crystal; symmetry; case; theory; computed bandgap [eV]; measured
Mg2Cd4ZnSe7; R3m; -; HSE06 hybrid DFT; 1.88; -
ordered In0.25Ga0.5Al0.25As0.25Sb0.75; Cm, #8; -; PBE0; 1.51; -
ordered AlAs0.75Sb0.25; P3m1, #156; on the lattice of Ga4As3Sb; HSE06 hybrid DFT; 1.34; -
CaGaMg3Sr; R3m, #160; -; r2SCAN meta-GGA; 0.00; -
SnTi3; I4/mmm, #139; -; HISS; 0.00; -
Cu2TlBSe4; I-4; -; GW (G₀W₀@r²SCAN); 0.43; -
rhombohedral LaAlO3; R-3c; +0.8% biaxial strain in the (10-10) plane; B3LYP; 5.69; unstrained LaAlO3 (rhombohedral perovskite, R-3c): band gap 5.5 eV (single crystal, 300 K, VUV optical absorption)
YScSn2; Amm2; -; r²SCAN+SOC; 0.00; -
Ga4Pb; I4/m, #87; -; HSE06 hybrid DFT; 0.00; -
HfMo2O8; P-3m1, #164; -3.6% biaxial strain in the (0001) plane; DFT (PBEsol); 3.24; -
HfN3VZr; P-6m2, #187; -; vdW-DF3-opt1; 0.00; -
AgCl6Cs2Ir; P-3m1, #164; -; HISS; 4.20; -
AsB4N3; P3m1, #156; +1.2% biaxial strain in the (0001) plane; BLYP; 0.00; -
MgO8P2Sn; C2/m, #12; -0.5% biaxial strain in the (100) plane; r²SCAN+D3(BJ); 3.80; -
GaMgNiRu; F-43m, #216; -; HSE06 hybrid DFT; 0.00; -
Cu2S4SiZn; Pmn21, #31; at 10 GPa; HSE06 hybrid DFT; 3.08; Cu2S4SiZn (orthorhombic wurtz-stannite, Pmn21) at ambient pressure: optical gap 3.25 eV (optical band edge)